Formula, Space group, Case, Functional, Remark, Top optical phonon [cm-1], measured
ScCd, No. 221, in the AuCd lattice, r2SCAN meta-GGA, without LO-TO splitting, 224, -
Y2NiCoO6, P-6m2, -, MACE-MPA-0 (machine-learned potential), not the ground state; without LO-TO splitting, 726, -
niobium phosphide (NbP), No. 109, "biaxial ε_∥ = +1.5%, (100) plane", DFT (PBEsol), without LO-TO splitting, 384, "unstrained NbP (I41md): highest zone-centre phonon 391 cm⁻¹ (single crystal, Raman at room temperature)"
LaYPt₄Pb₄, No. 99, -, PET-MAD-S 1.6 (machine-learned potential), without LO-TO splitting, 166, -
InAlO3, C2/m, -, SevenNet-0+D3(BJ) (machine-learned potential), without LO-TO splitting, 760, -
Al₃PAsSb, No. 8, -, DFT (PBE), without LO-TO splitting, 402, -
rutile titanium dioxide, No. 136, "biaxial ε_∥ = -0.5%, (001) plane", revPBE, without LO-TO splitting, 764, "unstrained TiO2 (rutile, P42/mnm): highest zone-centre phonon 826 cm⁻¹ (Raman-active B2g mode)"
GeSnSTe, No. 123, -, DFT (PBEsol), without LO-TO splitting, 138, -
PtNi₂Si₆, No. 164, -, SevenNet-0 (machine-learned potential), without LO-TO splitting, 362, -
In₂GaSb₃, No. 156, -, r2SCAN meta-GGA, without LO-TO splitting, 214, -
In5GaP6, Pm, -, PET-OMat-S+D3(BJ) (machine-learned potential), without LO-TO splitting, 348, -
In3Au2CuSn6, P-3m1, -, PET-OMat-S (machine-learned potential), without LO-TO splitting, 150, -
Al3InP4, Amm2, +1.5% uniaxial strain along [100], DFT (PBE), without LO-TO splitting, 421, -
3R-MoSSe, No. 160, "biaxial ε_∥ = -3%, (0001) plane", GFN1-xTB (tight binding), doubtful: it relaxed to a cell whose proportions differ from the given one's by over 8%; without LO-TO splitting, 376, "MoSSe (P3m1): highest zone-centre phonon 442 cm⁻¹ (film, 1 layer, 10 K, Raman)"
Ga3Al2As4Sb, R3m, -, DFT (PBE), without LO-TO splitting, 349, -
NaGa₄, No. 139, uniaxial strain ∥ [001]: -0.5%, AM05, without LO-TO splitting, 259, -
WSSe, -, two-dimensional crystal, SCAN, without LO-TO splitting, 424, -
GeOSe, No. 198, in the ZrOSe lattice, DFT (PBEsol), without LO-TO splitting, 342, -
CsSr₂AsI₂, No. 187, -, DFT (PBE), without LO-TO splitting, 168, -
Ti₂AgZn, No. 123, -, MACE-MPA-0 (machine-learned potential), without LO-TO splitting, 232, -
tetragonal lithium indium oxide, -, "biaxial ε_∥ = +2.4%, (001) plane", DFT (PBE), without LO-TO splitting, 488, -
Li₂CoRhO₄, No. 12, -, PET-OMat-S (machine-learned potential), without LO-TO splitting, 547, -
InAuSb₂, No. 156, -, DFT (PBEsol), without LO-TO splitting, 172, -
1T-SnSSe, -, external pressure of 0.5 GPa, PBE+D3(BJ), without LO-TO splitting, 307, -
ScAu2, I4/mmm, -, r2SCAN meta-GGA, without LO-TO splitting, 213, -
Zr₃Ag, No. 221, "biaxial ε_∥ = -1.5%, (001) plane", MACE-MPA-0 (machine-learned potential), without LO-TO splitting, 180, -
Zr₅Bi₃Sb, No. 193, -, MACE-MPA-0 (machine-learned potential), without LO-TO splitting, 224, -
NiPdSi, No. 216, in the PtPdSi lattice, DFT (PBE), without LO-TO splitting, 277, -
SrTaP₂I, No. 46, -, PET-OMAD-S (machine-learned potential), without LO-TO splitting, 499, -
LiPt₆Cd, No. 123, -, PET-OMAD-S (machine-learned potential), without LO-TO splitting, 391, -
4H-silicon carbide, -, "biaxial ε_∥ = -1.5%, (0001) plane", DFT (PBEsol), without LO-TO splitting, 922, "unstrained SiC (3-layer polytype, F-43m): highest zone-centre phonon 795 cm⁻¹ (Raman)"
CaF2-type nickel disilicide, -, "biaxial ε_∥ = +0.75%, (001) plane", DFT-LDA, without LO-TO splitting, 347, -